As measured, ZrH2 (I4/mmm) has a bulk modulus of 119 GPa (body-centred tetragonal, powder, synchrotron X-ray diffraction in diamond anvil cell). PET-OMAD-S (machine-learned potential) predicts that epsilon-ZrH2 (I4/mmm) has a bulk modulus of 128 GPa.
PBE gives Ru3Pd (Pm-3m) a bulk modulus of 272 GPa.